* ordered ZnS₀.₈Te₀.₂ [R3m, No. 160]: GGA-PBE formation energy from the elements -0.62 eV/atom
* 1T-SnSSe: PET-OMat-S+D3(BJ) (machine-learned potential) volume 24.3 Å^3/atom
* cobalt palladium germanide Co₂PdGe [Fm3̄m, No. 225], fixed Co₂NiGe cell: GGA-PBE near-Fermi-level density of states (DOS, window half-width ≈ 0.2 eV) 1.113 states/eV per atom, mean Fermi velocity ⟨vF⟩ 2.728 10⁵ m/s, spin polarization near the Fermi level -58.52 %, maximum local spin moment 1.118 μ_B
* gallium antimonide GaSb [P4/mmm, No. 123]: PET-OMAD-S (machine-learned potential) lowest zone-center optical phonon frequency (negative if imaginary) 46.20 cm⁻¹
* cobalt chromium iron oxide Co₂CrFe₃O₈ [R3̄m, No. 166], (0001) in-plane biaxial strain of +1.5%: GGA-PBE magnetization M 0.66 μB/atom; vs experiment: unstrained CoFe1.5Cr0.5O4 (alloy, Fd-3m): saturation moment per atom 0.416 μB (5 K, SQUID hysteresis loop to 5 T)
* bismuth antimonide BiSb [P2/c, No. 13], (001) in-plane biaxial strain of -0.5%: GGA-PBEsol maximum first-shell Sb–neighbour separation r_max 3.508 Å, strain perpendicular to the (001) plane 0.046 %
* ScPb2NbO6 [Amm2], -4.5% biaxial strain in the (100) plane: GGA-PBEsol conduction-band effective mass 1.20 mₑ
* LaNdBi2 [R-3m]: PET-OMat-S (machine-learned potential) G_VRH 23.11 GPa, VRH Young's modulus 59.71 GPa, elastic stiffness c11 77.50 GPa, elastic stiffness c12 26.63 GPa, elastic stiffness c13 39.38 GPa, elastic stiffness c33 65.05 GPa
* ordered In₀.₅Ga₀.₅Se, two-dimensional (2D) nanosheet: GGA-PBEsol (remark: without LO-TO splitting) highest phonon wavenumber at q = 0 (without LO–TO splitting) 267 cm⁻¹
* Cd₂MnSeTe₂ [Imm2, No. 44], (001) in-plane biaxial strain of -1%: GGA-PBEsol maximum local spin moment 4.240 μ_B, energy difference ΔE with respect to the unstrained lattice 0.817 meV per atom, ⟨σ∥⟩ (tension positive) -0.424 GPa
* rhombohedral CdSnO₃, -1.5% biaxial strain in (0001), no Poisson relaxation: HSE06@PBE calculated direct gap Eg,dir 2.926 eV; vs experiment: unstrained CdSnO3 (ilmenite, R-3): band gap 3.07 eV
* wurtzite CdTe [P6₃mc, No. 186], (0001) in-plane biaxial strain of -0.8%: GGA-PBEsol volume 33.5 Å^3/atom; vs experiment: unstrained CdTe (F-43m): volume 34.01 Å³/atom (diffraction)